Computed values

According to PET-OMAD-S (machine-learned potential), 2H-CuInO2 (P63/mmc) (+2.4% shear strain between [11-20] and [0001]) (remark: without LO-TO splitting) has a highest-frequency Γ mode without LO–TO splitting of 706 cm-1. Experiment gives unstrained CuInO2 (3-layer polytype, R-3m) a highest zone-centre phonon of 678 cm⁻¹ (powder, Raman).
According to SevenNet-0 (machine-learned potential), trigonal Zr$_2$MoN$_3$ (P$\bar{3}$m1) (remark: without LO-TO splitting) has a highest-frequency Γ mode without LO–TO splitting of 479 cm-1.
According to PBE+D3(BJ), monoclinic CuInBr$_4$ (P2/m) (remark: without LO-TO splitting) has a highest-frequency Γ mode without LO–TO splitting of 200 cm-1.
According to DFT (PBE), zinc-blende HgO (remark: without LO-TO splitting) has a highest-frequency Γ mode without LO–TO splitting of 180 cm-1.
According to r2SCAN meta-GGA, MoSi2-type OsAl$_2$ (+1.6% (001) biaxial strain, out-of-plane dimension fixed) (remark: without LO-TO splitting) has a highest-frequency Γ mode without LO–TO splitting of 460 cm-1.
At the DFT (PBE) level, orthorhombic CoAgSn$_8$ (C222) (remark: without LO-TO splitting) shows a highest-frequency Γ mode without LO–TO splitting of 184 cm-1.
According to DFT (PBEsol), NiAs-type NiBi (P63/mmc) (+1% uniaxial strain along [0001]) (remark: without LO-TO splitting) has a highest-frequency Γ mode without LO–TO splitting of 214 cm-1.
At the r2SCAN+D4 level, BP (P63mc) (at 10 GPa) (remark: without LO-TO splitting) shows a highest-frequency Γ mode without LO–TO splitting of 867 cm-1. Experimentally, BP (zinc blende, F-43m) at ambient pressure has a highest zone-centre phonon of 794 cm⁻¹ (300 K, Raman scattering).
According to CHGNet 0.3.0 (machine-learned potential), trigonal CoNiTe$_2$ (P$\bar{3}$m1) (at p = 5 GPa) (remark: without LO-TO splitting) has a highest-frequency Γ mode without LO–TO splitting of 212 cm-1.
According to Stillinger-Weber (force field), monoclinic Hg$_2$Zn$_2$S$_3$Se (Pm) (remark: without LO-TO splitting) has a highest-frequency Γ mode without LO–TO splitting of 434 cm-1.
At the LAK level, cubic SnGe (F$\bar{4}$3m) (remark: without LO-TO splitting) shows a highest-frequency Γ mode without LO–TO splitting of 230 cm-1.
According to MACE-MPA-0+D3(BJ) (machine-learned potential), orthorhombic TaNbP$_2$ (Imm2) (remark: without LO-TO splitting) has a highest-frequency Γ mode without LO–TO splitting of 336 cm-1.
At the SevenNet-0 (machine-learned potential) level, monoclinic In$_5$Ga$_3$ (C2/m) (remark: doubtful; without LO-TO splitting) shows a highest-frequency Γ mode without LO–TO splitting of 109 cm-1.
According to DFT (PBE), trigonal LiCaAlF$_6$ (P$\bar{3}$1c) (remark: without LO-TO splitting) has a highest-frequency Γ mode without LO–TO splitting of 675 cm-1.
At the PET-OMat-S (machine-learned potential) level, Hg2SSe (P3m1) (remark: without LO-TO splitting) shows a highest-frequency Γ mode without LO–TO splitting of 223 cm-1.
At the PET-OMat-S (machine-learned potential) level, monoclinic Ni$_3$Ag$_3$Sn$_2$ (Pm) (remark: without LO-TO splitting) shows a highest-frequency Γ mode without LO–TO splitting of 216 cm-1.
According to DFT (PBEsol), rhombohedral NaSbO$_3$ (R3c) (remark: doubtful; without LO-TO splitting) has a highest-frequency Γ mode without LO–TO splitting of 703 cm-1.
According to WC, orthorhombic CaCd$_2$S$_3$ (Cmmm) (remark: without LO-TO splitting) has a highest-frequency Γ mode without LO–TO splitting of 318 cm-1.
At the SevenNet-0 (machine-learned potential) level, a 2D sheet of TiSSe (in the SnSSe lattice) (remark: without LO-TO splitting) shows a highest-frequency Γ mode without LO–TO splitting of 287 cm-1.
According to DFT (PBEsol), TiCo (Pm-3m) (remark: without LO-TO splitting) has a highest-frequency Γ mode without LO–TO splitting of 235 cm-1.
According to MACE-MPA-0 (machine-learned potential), Sr2ZrSnO6 (Amm2) (remark: without LO-TO splitting) has a highest-frequency Γ mode without LO–TO splitting of 735 cm-1.
At the PBE+D3(BJ) level, cubic Ag$_2$S (Fm$\bar{3}$m) (remark: without LO-TO splitting) shows a highest-frequency Γ mode without LO–TO splitting of 87 cm-1.
According to MACE-MPA-0 (machine-learned potential), BaSrHf2O6 (No. 225) (remark: without LO-TO splitting) has a highest-frequency Γ mode without LO–TO splitting of 794 cm-1.
According to DFT (PBE), Ba2ScTaO6 (P4/mmm) (remark: without LO-TO splitting) has a highest-frequency Γ mode without LO–TO splitting of 716 cm-1.
According to PET-MAD-S 1.6 (machine-learned potential), NiAs-type MoN (P6$_3$/mmc) (remark: without LO-TO splitting) has a highest-frequency Γ mode without LO–TO splitting of 634 cm-1.
At the EAM (force field) level, rhombohedral PtNiCu$_2$ (R$\bar{3}$m) (remark: without LO-TO splitting) shows a highest-frequency Γ mode without LO–TO splitting of 284 cm-1.
At the SevenNet-0 (machine-learned potential) level, trigonal NaLiSO (P3m1) (remark: without LO-TO splitting) shows a highest-frequency Γ mode without LO–TO splitting of 881 cm-1.
At the MACE-MPA-0 (machine-learned potential) level, ScIn2AlN4 (C2/m) (remark: without LO-TO splitting) shows a highest-frequency Γ mode without LO–TO splitting of 565 cm-1.
According to MACE-MPA-0 (machine-learned potential), hexagonal AgBGe (P6$_3$/mmc) (remark: doubtful: it relaxed to a cell whose proportions differ from the given one's by over 8%; without LO-TO splitting) has a highest-frequency Γ mode without LO–TO splitting of 595 cm-1.
At the DFT (PBEsol) level, tetragonal YOCl (P4/nmm) (remark: without LO-TO splitting) shows a highest-frequency Γ mode without LO–TO splitting of 521 cm-1.
According to MACE-MPA-0 (machine-learned potential), trigonal AgInOS (P3m1) (remark: without LO-TO splitting) has a highest-frequency Γ mode without LO–TO splitting of 324 cm-1.
According to r2SCAN meta-GGA, tetragonal InGa$_2$Sb$_3$ (I$\bar{4}$m2) (remark: without LO-TO splitting) has a highest-frequency Γ mode without LO–TO splitting of 215 cm-1.